In2Bi2S5 (P-3m1) by r²SCAN+D3(BJ) -> calculated energy band gap 0.0 eV
CuBiW2O8 (P1) by DD-r²SCANH -> calculated energy band gap 2.5 eV [experiment: band gap 1.8 eV (powder, UV-visible absorption)]